Within WC, VCu (P4/mmm) (with the lattice vectors of VRh) is found to have an electronic DOS in a window of about ±0.2 eV centered on the Fermi energy of 1.379 states/eV per atom and a mean Fermi speed of 2.911 10⁵ m/s.
Within r2SCAN+D3(BJ), C2H4O2SSe (Pc) (pressure: 3 GPa) is found to have a lattice constant a of 5.293 Å, a lattice parameter b of 5.170 Å, a unit cell dimension c of 8.343 Å, a volumetric mass density of 2.811 g/cm³, a mean nearest-neighbour (NN) spacing of 1.280 Å and a smallest first-neighbour distance of oxygen of 1.447 Å. In experiments on C2H4O2SSe (Pc), a = 5.62, b = 5.429 Å (single crystal, 173 K, single-crystal X-ray diffraction, on the paper's own axes).
Within HSE06, In2O6BrCl (R3m) is found to have a theoretical E_g of 4.12 eV.
LiMnC2O6 (R-3) was studied in rMS-RPBEl (remark: doubtful: it includes the strain energy of another functional's geometry), where its ΔE_f equals -1.45 eV/atom.
Within PET-MAD-S 1.6 (machine-learned potential), BeAg2SiTeSe3 (P1) is found to have a ΔE_f of -0.41 eV/atom.
SiH4 (I-43m) was studied in HSE06+BSE, where its median optical transition energy equals 6.365 eV.
Cs2NaZnF6 (Fm-3m) (ε_biax = +0.5% in the (111) plane) was studied in HSE06, where its theoretical E_g equals 0.00 eV.
Within GW (G₀W₀@r2SCAN), orthorhombic perovskite YScO3 (-3% [001] uniaxial strain, lateral dimensions fixed) is found to have a theoretical E_g of 6.93 eV. When YScO3 (amorphous) is measured, the band gap is 6.0 eV (film).
Hf3Pd4Si4 (Immm) was studied in OFR2 (remark: doubtful: it includes the strain energy of another functional's geometry), where its ΔE_f equals -0.83 eV/atom.
Ra2Sr2SiGe (P-4m2) was studied in PBEsol, where its elastic stiffness coefficient c44 equals 6.75 GPa, its Poisson's ratio from the Hill-averaged bulk and shear moduli equals 0.300, its polycrystalline P-wave velocity equals 2.737 km/s, its transverse wave speed c_T in a polycrystalline solid equals 1.463 km/s and its elastic Debye temperature θ_D equals 141.7 K.
Within LDA, PbTa5C3Ge3 (P3m1) (remark: doubtful: it includes the strain energy of another functional's geometry) is found to have a ΔE_f of 0.26 eV/atom.
Hf2Si6C7Ge (R3m) was studied in r²SCAN, where its theoretical E_g equals 0.00 eV.
Within PBEsol, Ti3NbCu2 (P4/mmm) ((100) in-plane biaxial strain of +2.4%, no out-of-plane cell relaxation) is found to have an electronic DOS in a window of about ±0.2 eV centered on the Fermi energy of 1.557 states/eV per atom and an average in-plane normal stress (+ tensile, − compressive) of 5.686 GPa.
HgCl2 (Cmc21) (with the lattice vectors of HgBr2) was studied in HSE06@PBE, where its theoretical direct band gap equals 4.319 eV. Measurements on unstrained HgCl2 (Pnma) find a band gap of 4.4 eV.
LaFeSi3 (I4mm) was studied in MACE-MPA-0 (machine-learned potential), where its bulk modulus B_0 equals 135 GPa.
Within RPA@r2SCAN, V6MnCo (Pm-3) is found to have a ΔE_f of -0.14 eV/atom.
Within SevenNet-l3i5 (machine-learned potential), Zr2TiMg3 (P4/mmm) (remark: doubtful: it relaxed to a cell whose proportions differ from the given one's by over 8%) is found to have a ΔE_f of 0.13 eV/atom.
Nb7Sn (I4/mmm) (ε_biax = -1.2% in the (110) plane) was studied in MACE-MPA-0 (machine-learned potential), where its volume per atom equals 18.3 Å^3/atom.
W3VN4 (Fmm2) was studied in SevenNet-l3i5 (machine-learned potential), where its modulus of rigidity (Hill average) equals 105.4 GPa, its E_Hill equals 286.6 GPa, its Poisson's ratio from the Hill-averaged bulk and shear moduli equals 0.360, its polycrystalline P-wave velocity equals 5.957 km/s, its transverse wave speed c_T in a polycrystalline solid equals 2.789 km/s and its elastic Debye temperature θ_D equals 432.6 K.
Ruddlesden-Popper Sr2SnO4 (I4/mmm) (pressure: 3 GPa) was studied in B3LYP, where its theoretical E_g equals 5.09 eV. When Sr2SnO4 (Cmce) at ambient pressure is measured, the optical gap is 4.6 eV (roughly, at an unstated temperature, by optical absorption).
AlIn2N2P (Imm2) was studied in MS-PBEl, where its volume per atom equals 16.9 Å^3/atom.
Within r²SCAN, Sb2O2Se (Immm) (pressure: 2 GPa) is found to have an electronic DOS in a window of about ±0.2 eV centered on the Fermi energy of 0.058 states/eV per atom.
KHgN3O6 (R3) was studied in HSE06, where its lattice constant a equals 7.770 Å, its unit cell dimension c equals 9.439 Å, its volumetric mass density equals 3.812 g/cm³ and its mean nearest-neighbour (NN) spacing equals 1.511 Å.
Within r²SCAN, Mn7Al2O6 (C2/m) is found to have a net magnetic moment μ of 1.83 μ_B/atom.